First-principles data

GeZrO4 (P-4m2) by GGA-PBE => cell volume per atom 11.0 Å³ per atom; vs expt.: GeZrO4 (I41/a): volume 10.41 Å³/atom (diffraction)
Zn2STe (P3m1) by LDA => cell volume per atom 23.2 Å³ per atom
Al4TeSe2S (P3m1) by PBE+D3(BJ) => cell volume per atom 25.2 Å³ per atom
SiSn (I-4m2) by GGA-PBE => cell volume per atom 21.8 Å³ per atom
Rb2MgZnH6 (Fm-3m) by GGA-PBEsol => cell volume per atom 12.6 Å³ per atom
elpasolite Cs2NaInF6 by MACE-MPA-0 (machine-learned potential) => cell volume per atom 18.6 Å³ per atom; vs expt.: volume 17.65 Å³/atom (diffraction)
intermetallic FePtPdNi (Pmmm), +1.5% isotropic strain within the (010) plane by GGA-PBEsol => cell volume per atom 13.2 Å³ per atom
magnesium zinc antimonide (Mg4ZnSb) (R-3m) by PET-OMAD-S (machine-learned potential) => cell volume per atom 23.7 Å³ per atom
CaMgAsI (Pmm2) by WC => cell volume per atom 35.7 Å³ per atom
hafnium telluride (HfTe) (P-6m2) by r²SCAN => cell volume per atom 23.3 Å³ per atom
lead mercury sulfide (PbHgS2) (P-6m2) by r²SCAN+rVV10 => cell volume per atom 32.1 Å³ per atom
CdZn3S2Te2 (P-4m2) by MACE-MPA-0 (machine-learned potential) => cell volume per atom 26.2 Å³ per atom
PbSnHf2O6 (P4/mmm) by LDA => cell volume per atom 13.5 Å³ per atom
Ga3P2As (Cc), -1% isotropic strain within the (001) plane by GFN1-xTB (tight binding) => cell volume per atom 22.6 Å³ per atom
intermetallic Lu6V6Cu16Al (I4/mmm) by GGA-PBE => cell volume per atom 15.8 Å³ per atom
GeSi2 (P3m1) by GFN1-xTB (tight binding) => cell volume per atom 22.7 Å³ per atom